First-principles data

1. dhcp Au: vdW-DF2 V/N 20.7 A^3/atom; vs experiment: Au (Fm-3m): volume = 16.96 Å³/atom (diffraction)
2. AgGeF<sub>6</sub> [P-1]: GGA-PBEsol V/N 13.3 A^3/atom
3. SrMgNb2O6 [P4/mmm]: DFT-LDA V/N 12.5 A^3/atom
4. In<sub>2</sub>CuGeO<sub>6</sub> [P-6m2], +2.4% biaxial strain in the (0001) plane: r²SCAN V/N 11.9 A^3/atom
5. ordered Ge<sub>0.25</sub>Si<sub>0.75</sub>O<sub>2</sub> [C2], -1% uniaxial strain along [010]: PET-MAD-S 1.6 (machine-learned potential) V/N 14.3 A^3/atom
6. Li [Im-3m]: r²SCAN V/N 21.1 A^3/atom; vs experiment: volume = 21.61 Å³/atom (293 K, diffraction)
7. anatase-type ZrO<sub>2</sub>: SCAN V/N 14.3 A^3/atom; vs experiment: ZrO2 (P21/c): volume = 11.73 Å³/atom (298 K, diffraction)
8. CsGeI<sub>2</sub>Br [Pmmm], +1% biaxial strain in the (001) plane: GGA-PBE V/N 41.7 A^3/atom
9. beta-Sn [I41/amd]: GFN1-xTB (tight binding) V/N 22.2 A^3/atom; vs experiment: volume = 27.06 Å³/atom (298 K, diffraction)
10. VPt2Te6 [C2/m]: r²SCAN+rVV10 V/N 25.8 A^3/atom
11. chalcopyrite InLiS<sub>2</sub>: GGA-PBEsol V/N 22.4 A^3/atom; vs experiment: InLiS2 (Pna21): volume = 22.43 Å³/atom (diffraction)
12. LaSO [Cmce], -0.75% uniaxial strain along [100]: r²SCAN V/N 19.5 A^3/atom; vs experiment: unstrained LaSO (Cmce): volume = 19.43 Å³/atom (diffraction)
13. PdPt<sub>4</sub> [C2/m], -1% biaxial strain in the (001) plane: EAM (force field) V/N 14.8 A^3/atom
14. NiNbSi<sub>2</sub> [Pmm2]: PET-OMat-S (machine-learned potential) V/N 14.1 A^3/atom
15. Hf2ZrSnO8 [P1], +2.4% uniaxial strain along [001]: PET-OMat-S (machine-learned potential) V/N 12.1 A^3/atom
16. FeRbTe<sub>2</sub> [C2/c]: GGA-PBE V/N 36.3 A^3/atom